[PET-OMAD-S (machine-learned potential)] Ti (space group P6/mmm), at 3 GPa: compression modulus = 122 GPa [lab value: Ti (P6/mmm) at ambient pressure: bulk modulus = 111 GPa (polycrystal, resonant ultrasound)]
[r2SCAN] Pt2Al3 (space group P-3m1), at 10 GPa: V/N = 15.1 Å³/atom
[revPBE] antifluorite Mg2Sn (space group Fm-3m): V/N = 27.1 Å³/atom [lab value: volume = 25.73 Å³/atom (diffraction)]
[r2SCAN] alpha-Ta2C (space group P-3m1): V/N = 13.8 Å³/atom [lab value: volume = 13.77 Å³/atom (293 K, diffraction)]